Formula	Space group	System	expt.	Method	Remark	Result
NiRuCuAl	F-43m	Ga substituting for Ni, 1 in 8	-	DFT (PBE)	-	unit-cell edge length a 5.896 angstrom; ⟨d<sub>NN</sub>⟩ (dopant site, 8-fold coordination) 2.571 angstrom; atomic volume change ΔΩ/Ω<sub>0</sub> 0.701 %
ordered Sn<sub>0.25</sub>Ge<sub>0.625</sub>Si<sub>0.125</sub>	R3m, rhombohedral	neutral Si vacancy, 32-atom simulation cell, with respect to the elemental phases	-	DFT (r2SCAN)	-	E<sub>form</sub> 1.8 eV
BaScO2F	P4/mmm	-	-	DFT (LDA)	-	unit-cell edge length a 4.106 angstrom; unit-cell edge length c 4.084 angstrom; ρ 5.627 g/cm3; avg. NN distance r<sub>NN</sub> 2.217 angstrom; mean Sc–neighbor distance (6 nearest neighbors) 2.049 angstrom
ordered GeSe<sub>0.5</sub>S<sub>0.5</sub>	-	2D slab	-	DFT (r2SCAN)	-	ionization potential 4.3 eV
Cu	-	(0001) film, about 15 Å thick	-	DFT (PBE)	-	density of electronic states g(E) within roughly 0.2 eV on either side of the Fermi level 0.336 states/eV per atom
lithium gallium telluride	R3m, rhombohedral	-	LiGaTe2 (chalcopyrite, I-42d): band gap 2.31 eV	DFT (LDA)	-	calculated energy band gap 0.0 eV
PtSSe	P21/m	sheet, 2 layers	-	DFT (LDA)	-	ionization potential 5.3 eV
Si<sub>2</sub>SnGeO<sub>8</sub>	Cmm2, orthorhombic	-	-	HSE03	-	calculated largest E<sub>g</sub> near the Fermi energy 4.212 eV; calculated HOMO-LUMO energy gap ΔE<sub>HL</sub> 4.212 eV
layered hexagonal aluminum nitride	-	(10-10) surface plane, thickness t = 8.6 Å	AlN (P63mc): ionisation energy 9.5 eV (air-exposed epitaxial film, unchanged after sputter and anneal, synchrotron ARUPS)	PBE0@PBE	-	ionization potential 5.9 eV
TaVH	Cm	-	-	SevenNet-l3i5 (machine-learned potential)	-	ΔH<sub>f</sub> -0.1 eV/atom
Ti<sub>6</sub>CN<sub>5</sub>	C2/m, monoclinic	(100) surface plane, thickness t = 4.5 Å	-	DFT (PBEsol)	-	density of electronic states g(E) within roughly 0.2 eV on either side of the Fermi level 0.392 states/eV per atom
ε-lutetium sulfide	-	(0001) surface plane, thickness t = 9.0 Å	-	DFT (LDA)	doubtful: it includes the strain energy of another functional's geometry	surface energy per unit area 0.3 J/m2
tetragonal CuZr<sub>2</sub>	-	(110) surface plane, thickness t = 11.3 Å	-	DFT (PBEsol)	-	E<sub>vac</sub> − E<sub>F</sub> 3.9 eV
α-hexacelsian (barium aluminosilicate)	-	Ga substituting for Si, 1 out of 6	-	PBE+D3(BJ)	doubtful: it includes the strain energy of another functional's geometry	ΔE<sub>sub</sub> 5.8 eV
rhombohedral yttrium oxyfluoride	R-3m, rhombohedral	(0001) surface plane, thickness t = 6.3 Å	bulk YOF (R-3m): band gap 7.2 eV (powder)	DFT (PBEsol)	-	calculated minimum direct band gap 5.116 eV
B27 titanium monosilicide	-	(100) surface plane, thickness t = 9.8 Å	-	DFT (PBEsol)	-	density of electronic states g(E) within roughly 0.2 eV on either side of the Fermi level 0.574 states/eV per atom
RhCo	-	(001)-oriented slab, thickness ≈ 8 Å, indexed as {10-11} in the underlying hexagonal cell, Ru substituted for the outermost Co	-	DFT (PBE)	-	magnetic moment 0.4 μB per atom
YScAl4N6	Pm	-	-	PET-MAD-S 1.6+D3(BJ) (machine-learned potential)	-	shear modulus (VRH average) 126.1 GPa; Hill Young's modulus E<sub>H</sub> 282.3 GPa; highest Gamma-point phonon wavenumber of the calculated cell 817.8 1/cm; ΔE<sub>mix</sub> vs. P2/m YSc<sub>5</sub>N<sub>6</sub> and P2/m YAl<sub>5</sub>N<sub>6</sub> 91.04 meV/atom; ν (Hill average) 0.119; longitudinal acoustic velocity (polycrystalline average) 8.029 km s⁻¹
W<sub>2</sub>MoS<sub>5</sub>Se	-	neutral S vacancy (site 3 of 5) in a sheet, supercell of 27 atoms	-	HSE06@PBE	-	calculated largest E<sub>g</sub> near the Fermi energy 1.425 eV; calculated HOMO-LUMO energy gap ΔE<sub>HL</sub> 1.425 eV
ScGaO<sub>3</sub>	C2/m, monoclinic	(100) surface plane, thickness t = 6.3 Å	-	DFT (PBE)	doubtful: it includes the strain energy of another functional's geometry	surface energy per unit area 0.5 J/m2
ordered GaTe<sub>0.5</sub>Se<sub>0.5</sub>	P-6m2, hexagonal	neutral Te-on-Se antisite, supercell of 32 atoms	-	PBE+D3(BJ)	-	average outward displacement of the defect's nearest neighbors 0.067 angstrom; displacement d<sub>max</sub> of the most displaced host atom 0.067 angstrom
ordered Hf<sub>0.75</sub>Ti<sub>0.25</sub>C	Pmmm, orthorhombic	-	-	DFT (PBEsol)	-	unit-cell edge length a 3.212 angstrom; b lattice parameter 4.547 angstrom; unit-cell edge length c 6.419 angstrom
NbMoSe<sub>3</sub>Te	P3m1, trigonal	Fe substituting for Nb, 1 out of 4	-	r2SCAN+rVV10	-	ΔE<sub>sub</sub> 1.8 eV
half-Heusler TiNiSi	-	-	-	DFT (PBEsol)	-	lowest optical-branch frequency at the BZ center (negative for an imaginary mode) 305.5 1/cm; linear birefringence (e-ray index minus o-ray index) 0.000
ordered Hf<sub>0.5</sub>Zr<sub>0.5</sub>	R-3m, rhombohedral	-	-	PET-OMAD-S (machine-learned potential)	without LO-TO splitting	highest phonon wavenumber at q = 0 (without LO–TO splitting) 121 1/cm
calcium carbide-II	C2/c, monoclinic	-	-	DFT (PBEsol)	-	calculated minimum direct band gap 2.423 eV
Bi<sub>5</sub>SbSeTe<sub>5</sub>	P3m1, trigonal	neutral Te vacancy (site 1 of 5), 36-atom simulation cell, with respect to the elemental phases	-	MACE-MPA-0+D3(BJ) (machine-learned potential)	-	E<sub>form</sub> 1.6 eV
MoN	Amm2	W substituting for Mo, under -3% of biaxial strain in the (10-10) plane, 1 in 16	-	DFT (r2SCAN)	-	ΔE<sub>sub</sub> 0.4 eV
Mn<sub>2</sub>Fe<sub>2</sub>Co	Cm, monoclinic	-	-	DFT (PBEsol)	-	density of electronic states g(E) within roughly 0.2 eV on either side of the Fermi level 1.477 states/eV per atom; spin polarisation near the Fermi level -10.78 %; largest atomic spin magnetic moment 1.032 μ_B
θ-alumina	C2/m, monoclinic	neutral Al vacancy (6-fold site), O-rich limit, 30-atom supercell	-	DFT (LDA)	doubtful: it includes the strain energy of another functional's geometry	E<sub>form</sub> 4.8 eV
sulvanite-type Cu3TaS4	P-43m	neutral Cu-on-Ta antisite, 32-atom cell	-	DFT (PBE)	-	average outward displacement of the defect's nearest neighbors -0.037 angstrom; displacement d<sub>max</sub> of the most displaced host atom 0.088 angstrom
monoclinic ZrO2	P21/c	Nb substituting for Zr, 1 in 8	undoped ZrO2 (P21/c): band gap 5.5 eV	HSE06@PBE	-	calculated largest E<sub>g</sub> near the Fermi energy 3.761 eV; calculated HOMO-LUMO energy gap ΔE<sub>HL</sub> 1.211 eV; net spin magnetization integrated over the cell 1 μ_B; largest atomic spin magnetic moment 0.628 μ_B